Computed values

formula; symmetry; system; measured; functional; remark; result
natrite (Na2CO3); -; (010) in-plane biaxial strain of -1%; -; GGA-PBEsol; doubtful; directionally averaged hole effective mass (harmonic mean) 2.990 m0
ordered Hg0.2Zn0.8Te; I-4; -; -; r²SCAN; -; volume 29.8 Å^3/atom
LuMnNi4In2 intermetallic; R-3m; (0001) in-plane biaxial strain of +1.6%; -; GGA-PBE; -; volume 15.6 Å^3/atom
yttrium scandium indium nitride (YSc2InN4); I-4m2; (001) biaxial strain, ε_∥ = +2%, ε_⊥ = 0; -; PET-OMAD-S+D3(BJ) (machine-learned potential); -; "total energy per atom referenced to zero strain 12.74 meV/atom; average in-plane stress (tensile positive) 8.009 GPa"
Co4NiGe; P-6m2; at 7.5 GPa; -; r²SCAN; -; magnetic moment 1.13 μB per atom
cubic PbZrO3; Pm-3m; -; PbZrO3 (Pbam): electronic permittivity 4.8; GGA-PBE; -; "frequency of the lowest Γ-point optical mode (negative values denote imaginary frequencies) -123.7 cm^-1; mean clamped-ion dielectric constant 6.829"
alpha-Si3N4; P31c; +2.4% biaxial strain in the (0001) plane, other dimensions held; -; SevenNet-0+D3(BJ) (machine-learned potential); -; "total energy per atom referenced to zero strain 20.06 meV/atom; average in-plane stress (tensile positive) 12.18 GPa"
GaAl2BN4; Aem2; -; -; GGA-PBE; -; electron band mass 0.47 m0
strontium scandium tantalum oxide (Sr2ScTaO6); C2/c; -; -; r2SCAN+D3(BJ); doubtful; directionally averaged hole effective mass (harmonic mean) 1.962 m0
ordered SrBr1.5I0.5; P-6m2; (10-10) in-plane biaxial strain of +2.25%; -; GLLB-SC; -; calculated minimum direct band gap 6.632 eV
vanadium molybdenum nitride (VMoN2); P-3m1; (0001) in-plane biaxial strain of +2.4%; -; GGA-PBEsol; -; "N(E) within ~0.2 eV of E_F 0.489 states/eV per atom; average Fermi velocity 4.666 10⁵ m/s; total energy per atom referenced to zero strain 22.53 meV/atom; average in-plane stress (tensile positive) 15.98 GPa"
BiPFe2O6; R3m; spin-polarized, FM; -; DFT-LDA; -; magnetic moment 0.60 μB per atom
ordered Hf0.5Zr0.5; P-6m2; -; -; GGA-PBE; -; frequency of the lowest Γ-point optical mode (negative values denote imaginary frequencies) 84.15 cm^-1
otavite (CdCO3); R-3c; -; volume 11.39 Å³/atom (diffraction); GGA-PBEsol; -; volume 11.5 Å^3/atom
sodium lanthanum yttrium oxide (Na2LaYO4); C2/m; uniaxial strain ∥ [100]: -2%; -; SevenNet-l3i5 (machine-learned potential); -; "total energy per atom referenced to zero strain 1.607 meV/atom; σ (uniaxial, tension positive) -1.665 GPa"
SnC; P63mc; started as P63mc (form 2); -; PET-MAD-S 1.6 (machine-learned potential); -; heat of formation 0.73 eV per atom
w-BN; -; P = 4 GPa; "BN (hexagonal layered (hBN), P63/mmc) at ambient pressure: size of the birefringence 0.9 (single crystal, at 250 nm, optically negative, imaging spectroscopic ellipsometry); BN (zinc blende, F-43m) at ambient pressure: refractive index 2.1 (300 K, infrared); BN (zincblende, F-43m) at ambient pressure: electronic permittivity 4.46 (300 K)"; GGA-PBE; -; "frequency of the lowest Γ-point optical mode (negative values denote imaginary frequencies) 475.4 cm^-1; mean clamped-ion dielectric constant 4.545; polarization-averaged long-wavelength refractive index 2.132; linear birefringence (e-ray index minus o-ray index) 0.037"
Cu2ZnSnSe4; I-42m; +0.5% biaxial strain in the (100) plane; -; GGA-PBE; -; "total energy per atom referenced to zero strain 0.235 meV/atom; average in-plane stress (tensile positive) 0.315 GPa"
cubic antiperovskite Ca3NAs; -; in the unit cell of Ca3NP; -; HSE06@PBE; -; calculated minimum direct band gap 1.765 eV
ordered Sn0.125Ge0.125Si0.75; Pm; -; -; GW (G₀W₀@PBE); doubtful: the step to a band edge, which was taken from another method's bands, may not hold here; calculated band gap 0.67 eV
lithium silver antimonide (Li2AgSb); Cmcm; -; -; GGA-PBE; -; frequency of the lowest Γ-point optical mode (negative values denote imaginary frequencies) 29.24 cm^-1
ordered Mo0.25W0.75Se1.5Te0.5; -; free-standing 2D crystal, uniaxially strained in-plane by +1%, normal to a shortest lattice vector; -; GGA-PBE; -; calculated band gap 1.38 eV
wurtzite Si0.5Ge0.5; -; -; -; GGA-PBE; -; volume 22.1 Å^3/atom
MgGeZnO3; P3m1; -; -; GGA-PBE; -; volume 13.6 Å^3/atom